Calculated properties

When Cu2CoAl4 in P4/mmm is calculated with HISS, the bulk modulus B<sub>0</sub> is 134 GPa.

When CsHg<sub>2</sub>GaTe<sub>4</sub> in I222 is calculated with PET-OMat-S (machine-learned potential), the bulk modulus B<sub>0</sub> is 9 GPa.

When GeHfO<sub>4</sub> in Amm2 is calculated with DFT-PBEsol, the bulk modulus B<sub>0</sub> is 19 GPa. When GeHfO4 (I41/a) is measured, the bulk modulus is 242 GPa (high-pressure angle-dispersive powder X-ray diffraction).

We ran GAM on Lu<sub>4</sub>NO<sub>3</sub> in Pm-3m (fixed Sc<sub>4</sub>NO<sub>3</sub> cell) and found that its bulk modulus B<sub>0</sub> is 312 GPa.

When RhCo<sub>6</sub>Pd in P-6m2 is calculated with PET-OMat-S (machine-learned potential), the bulk modulus B<sub>0</sub> is 145 GPa.

We ran PET-MAD-S 1.6 (machine-learned potential) on MgAgAlTe<sub>3</sub> in Cm and found that its bulk modulus B<sub>0</sub> is 42 GPa.

We ran PET-OMat-S (machine-learned potential) on CaWMnP2 in I-4m2 (remark: doubtful: it relaxed to a cell whose proportions differ from the given one's by over 8%) and found that its bulk modulus B<sub>0</sub> is 65 GPa.

When Cs<sub>2</sub>InI<sub>5</sub> in P4/mmm is calculated with PET-OMat-S (machine-learned potential), the bulk modulus B<sub>0</sub> is 7 GPa.

When Cu<sub>2</sub>SiS<sub>2</sub>Te in Imm2 is calculated with PET-OMAD-S (machine-learned potential), the bulk modulus B<sub>0</sub> is 76 GPa.

We ran DFT-r2SCAN on Ba2Lu2O5 in P4/mmm (at 20 GPa) and found that its bulk modulus B<sub>0</sub> is 175 GPa.

We ran PET-OMAD-S (machine-learned potential) on Rb<sub>3</sub>KMg<sub>2</sub>Pb<sub>2</sub> in Pm and found that its bulk modulus B<sub>0</sub> is 10 GPa.

When In<sub>8</sub>P<sub>7</sub>Sb in P-4m2 is calculated with GFN1-xTB (tight binding), the bulk modulus B<sub>0</sub> is 65 GPa.

When ScHfMn<sub>4</sub> in P4/mmm is calculated with PET-OMat-S (machine-learned potential), the bulk modulus B<sub>0</sub> is 128 GPa.

When MgAl2SnO6 in P-3m1 is calculated with MACE-MPA-0+D3(BJ) (machine-learned potential), the bulk modulus B<sub>0</sub> is 118 GPa.

We ran SevenNet-l3i5 (machine-learned potential) on LuAuO<sub>2</sub> in R-3m and found that its bulk modulus B<sub>0</sub> is 121 GPa.

We ran DFT-PBEsol on ScPt<sub>5</sub>As in P4/mmm (fixed ScPt<sub>5</sub>P cell) and found that its bulk modulus B<sub>0</sub> is 267 GPa.

We ran DFT-PBEsol on Nb<sub>2</sub>Al in I4/mmm and found that its bulk modulus B<sub>0</sub> is 160 GPa.

When Fe2CoNi5 in Pmmm is calculated with PET-OMat-S (machine-learned potential), the bulk modulus B<sub>0</sub> is 175 GPa.

When CsCaClBr2 in Cmcm is calculated with PET-MAD-S 1.6 (machine-learned potential), the bulk modulus B<sub>0</sub> is 21 GPa.

When Co<sub>3</sub>Pd<sub>2</sub>Ge<sub>3</sub> in P3m1 is calculated with MACE-MPA-0 (machine-learned potential), the bulk modulus B<sub>0</sub> is 125 GPa.

When Zn<sub>3</sub>CdHg<sub>2</sub>S<sub>6</sub> in P1 is calculated with DFT-HSE06, the bulk modulus B<sub>0</sub> is 66 GPa.

When HfW2N in P4/nmm (on the lattice of HfTa2N) is calculated with PET-OMAD-S (machine-learned potential), the bulk modulus B<sub>0</sub> is 203 GPa.

We ran LC-ωPBE+SOC on Ba<sub>2</sub>AuP in R3m and found that its bulk modulus B<sub>0</sub> is 25 GPa.

When Zr6CuSn in Pm-3 is calculated with PET-OMAD-S (machine-learned potential), the bulk modulus B<sub>0</sub> is 101 GPa.